Simulation summary

In2PAs (space group R-3m)
functional: DFT (PBEsol)
ρ_calc: 6.489 g/cm^3
average nearest-neighbor distance: 2.758 Å
lattice parameter a: 3.911 Å
lattice parameter c: 19.44 Å
In-site bond length averaged over the 6 nearest neighbours: 2.780 Å

VTaO4 (space group I4_1md, no. 109)
functional: DFT-LDA
total magnetic moment per atom: 0.33 μB per atom

GeSb2S4 (space group I-4m2, no. 119), under 1.5 GPa pressure
functional: DFT (PBE)
lattice parameter a: 5.458 Å
lattice parameter c: 10.79 Å
ρ_calc: 4.593 g/cm^3
average nearest-neighbor distance: 2.699 Å
min. S–1NN distance: 2.675 Å
d_max from S to its first coordination shell: 2.729 Å

PbZnSe2 (space group P3m1, no. 156), under 4 GPa pressure
functional: PET-OMAD-S (machine-learned potential)
average volume per atom: 26.5 Å³/atom

ordered Zr0.5Ti0.5N (space group R-3m, no. 166)
functional: DFT (PBE)
lattice parameter a: 3.137 Å
lattice parameter c: 15.30 Å
ρ_calc: 6.383 g/cm^3
average nearest-neighbor distance: 2.192 Å

BaPb2As2O8 (space group P1, no. 1), +1% biaxial strain parallel to (010)
functional: GLLB-SC
average electron effective mass: 0.56 mₑ

cubic perovskite SrVO3
functional: revTPSS
remark: doubtful
largest on-site spin moment: 0.332 Bohr magnetons

InGaAlAs3 (space group Cm, no. 8), Cm ordering, 57% unlike pairs
functional: DFT-LDA
formation enthalpy: -0.32 eV atom⁻¹

Na2CoAlF7 (space group Imma, no. 74)
functional: PBE+U
calculated band gap on the k-point mesh, which may exceed the true gap (0 if below 0.1 eV): 3.61 eV

ordered RuGe0.5Si0.5 (space group P2_1, no. 4), +1.5% biaxial strain parallel to (001)
functional: r2SCAN+rVV10
remark: doubtful: the gap is so narrow that the bands may be crossed or inverted
calculated Eg: 0.12 eV
experiment: unstrained RuGe0.5Si0.5 (alloy, P213): band gap 0.2 eV (electrical transport)

A15 Mo3Si (space group Pm-3n, no. 223)
functional: BLYP
electronic density of states near the Fermi level (within about 0.2 eV): 0.463 states/eV per atom

Ba2ZrTiO6 (space group Fm-3m, no. 225), under 20 GPa pressure
functional: GW (G₀W₀@PBE)
calculated Eg: 4.04 eV
experiment: Ba2ZrTiO6 (alloy, Pm-3m) at ambient pressure: band gap 3.3 eV (diffuse reflectance)